First-principles data

Q: What does PBEsol give for beryllium silver tin sulfide (BeAg₂SnS₄) (No. 121)?
A: The average volume per atom is 20.5 Å³/atom.

Task: estimate the r2SCAN result for XA-type Fe₂CoSi.
Answer: average volume per atom 10.8 Å³/atom

Q: What does PET-MAD-S 1.6+D3(BJ) (machine-learned potential) give for ordered ZnTe₀.₇₅Se₀.₂₅ (No. 166)?
A: The average volume per atom is 26.2 Å³/atom.

Task: estimate the PBEsol result for the Ca-Zr-Ir compound CaZrIr₂ (No. 123).
Answer: average volume per atom 18.4 Å³/atom

Task: estimate the PBEsol result for the Fe-Co-Pt-Ni compound FeCoPt₆Ni₆ (No. 8).
Answer: average volume per atom 12.8 Å³/atom

Task: estimate the PBEsol result for palladium fluoride (PdF₃) (No. 150).
Answer: average volume per atom 14.9 Å³/atom
In experiments on it, the volume is 13.03 Å³/atom (diffraction).

Q: What does PET-OMat-S (machine-learned potential) give for the Co-Pt-Ni compound Co₂Pt₂Ni₃ (No. 166)?
A: The average volume per atom is 12.5 Å³/atom.

Task: estimate the r2SCAN result for NiAs-type CoSb (P63/mmc).
Answer: average volume per atom 16.5 Å³/atom
Measurements on it find a volume of 16.79 Å³/atom (diffraction).

Task: estimate the HSE06 result for Ge₃Se₂O₄ (No. 1).
Answer: average volume per atom 18.4 Å³/atom

Q: What does MACE-MPA-0 (machine-learned potential) give for rubidium antimonide (RbSb₂) (No. 12)?
A: The average volume per atom is 42.0 Å³/atom.

Task: estimate the SOGGA result for V3Pt2 (Fmmm).
Answer: average volume per atom 13.6 Å³/atom

Task: estimate the r2SCAN result for the Mn-Ni compound MnNi₃ (No. 166) (remark: doubtful).
Answer: average volume per atom 11.2 Å³/atom
Experimentally, MnNi3 (Pm-3m) has a volume of 11.60 Å³/atom (diffraction).

Q: What does r2SCAN+D3(BJ) give for barium gallium selenide (BaGa₂Se₄) (No. 66)?
A: The average volume per atom is 28.7 Å³/atom.

Task: estimate the HSE06 result for Cs₂GaH₄F (No. 123).
Answer: average volume per atom 20.7 Å³/atom

Task: estimate the PET-MAD-S 1.6+D3(BJ) (machine-learned potential) result for 12H polytype of CdI₂ (No. 164).
Answer: average volume per atom 35.5 Å³/atom
As measured, CdI2 (P3m1) has a volume of 35.47 Å³/atom (diffraction).

Task: estimate the PBEsol result for LiCrGe₂O₆ (No. 15).
Answer: average volume per atom 11.0 Å³/atom
When LiCrGe2O6 (P21/c) is measured, the volume is 10.79 Å³/atom (295 K, diffraction).

Task: estimate the PET-OMat-S (machine-learned potential) result for the Rh-Co-Pt compound RhCo₃Pt₂ (No. 164).
Answer: average volume per atom 13.3 Å³/atom

Q: What does rev-vdW-DF2 give for MnPtSeS3 (Pm) (remark: not the ground state; doubtful: it relaxed to a cell whose proportions differ from the given one's by over 8%)?
A: The average volume per atom is 18.5 Å³/atom.

Q: What does LDA give for the Ti-Cu compound Ti₄Cu₃ (No. 191)?
A: The average volume per atom is 13.6 Å³/atom.

Task: estimate the r2SCAN result for hafnium iridium nickel germanide (HfIrNi₂Ge₂) (No. 99).
Answer: average volume per atom 14.2 Å³/atom

Task: estimate the r2SCAN result for YAuO2 (R-3m).
Answer: average volume per atom 16.5 Å³/atom

Q: What does PET-OMat-S (machine-learned potential) give for the Ti-Ru-Ga compound Ti₄Ru₅Ga (No. 123)?
A: The average volume per atom is 14.5 Å³/atom.

Q: What does SevenNet-l3i5 (machine-learned potential) give for calcium plutonium oxide (CaPuO₄) (No. 166)?
A: The average volume per atom is 12.9 Å³/atom.

Task: estimate the PET-OMAD-S+D3(BJ) (machine-learned potential) result for Bi5SbS3Te6 (Cm).
Answer: average volume per atom 29.0 Å³/atom